Computed values

We ran hybrid DFT (HSE06) on trigonal MgMnTe2 [P-3m1, trigonal] and found that its calculated lowest direct bandgap is 2.07 eV.

When rhombohedral RaTiO3 [R3m, rhombohedral] is calculated with hybrid DFT (HSE06), the calculated lowest direct bandgap is 4.55 eV.

We ran hybrid DFT (HSE06) on cubic Mg6TiO8 [Fm-3m, cubic] and found that its calculated lowest direct bandgap is 5.59 eV, its density is 3.57 g/cm^3 and its decomposition energy ΔEd (compound minus competing phases) is 29 meV per atom.

When monoclinic ordered CdGeAs1.5P0.5 [C2, monoclinic] is calculated with hybrid DFT (HSE06), the calculated lowest direct bandgap is 0.74 eV and the calculated band-gap energy (incl. SOC) is 0.69 eV.

When pyrochlore scandium pyrogermanate is calculated with hybrid DFT (HSE06), the calculated lowest direct bandgap is 5.74 eV and the calculated band-gap energy (incl. SOC) is 5.63 eV.

We ran hybrid DFT (HSE06) on monoclinic K4ThO4 [C2/m, monoclinic] and found that its calculated lowest direct bandgap is 2.82 eV and its calculated band-gap energy (incl. SOC) is 2.55 eV.

We ran hybrid DFT (HSE06) on orthorhombic copper thiophosphate [Pmn21, orthorhombic] and found that its calculated lowest direct bandgap is 2.35 eV.

We ran hybrid DFT (HSE06) on monoclinic AgCuGa2Te2Se2 [C2, monoclinic] and found that its calculated lowest direct bandgap is 1.19 eV and its calculated band-gap energy (incl. SOC) is 1.03 eV.

We ran hybrid DFT (HSE06) on Mg3Hg2Se5 [I-4m2] and found that its calculated lowest direct bandgap is 1.41 eV.

When Rb3GdBr6 [C2] is calculated with hybrid DFT (HSE06), the calculated lowest direct bandgap is 5.63 eV and the calculated band-gap energy (incl. SOC) is 5.39 eV.

We ran hybrid DFT (HSE06) on trigonal Li3LaP2 [P-3m1, trigonal] and found that its calculated lowest direct bandgap is 1.46 eV and its calculated band-gap energy (incl. SOC) is 1.01 eV.

When monoclinic SnTaNbO6 [Cc, monoclinic] is calculated with hybrid DFT (HSE06), the calculated lowest direct bandgap is 2.65 eV and the calculated band-gap energy (incl. SOC) is 2.64 eV.

Experiment gives Cu2CdGeS4 (Pmn21) a band gap of 2.0 eV (wurtz-stannite, 300 K, average or recommended value) and a band gap of 2.05 eV (orthorhombic wurtzite-like, quoted from earlier experiment). When wurtzite-stannite Cu2CdGeS4 [Pmn21] is calculated with hybrid DFT (HSE06), the calculated lowest direct bandgap is 1.72 eV and the calculated band-gap energy (incl. SOC) is 1.72 eV.

Experiment gives BiSb3Te6 (alloy, R-3m) a band gap of 0.17 eV (FTIR absorption edge). We ran hybrid DFT (HSE06) on monoclinic BiSb3Te6 [Cm, monoclinic] and found that its calculated lowest direct bandgap is 0.52 eV and its calculated band-gap energy (incl. SOC) is 0.12 eV.

When orthorhombic Ac3InS6 [Cmc21, orthorhombic] is calculated with r²SCAN+rVV10, the calculated lowest direct bandgap is 2.90 eV.

We ran hybrid DFT (HSE06) on orthorhombic lithium thiocyanate [Pnma, orthorhombic] and found that its calculated lowest direct bandgap is 5.11 eV, its density is 1.75 g/cm^3 and its decomposition energy ΔEd (compound minus competing phases) is 179 meV per atom.

When orthorhombic CuMg2AlSe4 [Pmn21, orthorhombic] is calculated with hybrid DFT (HSE06), the calculated lowest direct bandgap is 2.83 eV.

When BaCa2O3 [P-3m1] is calculated with hybrid DFT (HSE06), the calculated lowest direct bandgap is 4.07 eV.

When cubic La3ScO6 [Ia-3, cubic] is calculated with hybrid DFT (HSE06), the calculated lowest direct bandgap is 4.17 eV.

As measured, SnS2 (P-3m1) has a smallest direct gap of 2.88 eV (CdI2 type (C6), direct transition, optical absorption) and a band gap of 2.3 eV (hexagonal). When 1T-tin disulfide is calculated with hybrid DFT (HSE06), the calculated lowest direct bandgap is 2.74 eV and the calculated band-gap energy (incl. SOC) is 2.32 eV.

When tetragonal RbLaMo2O8 [P4/nnc, tetragonal] is calculated with hybrid DFT (HSE06), the calculated lowest direct bandgap is 5.57 eV, the density is 4.50 g/cm^3 and the decomposition energy ΔEd (compound minus competing phases) is -16 meV per atom.

When trigonal Sc2MoO6 [P321, trigonal] is calculated with hybrid DFT (HSE06), the calculated lowest direct bandgap is 3.78 eV.

When triclinic Te3SeO8 [P-1, triclinic] is calculated with hybrid DFT (HSE06), the calculated lowest direct bandgap is 3.98 eV.

When MgCd4O5 [P3m1] is calculated with hybrid DFT (HSE06), the calculated lowest direct bandgap is 1.01 eV.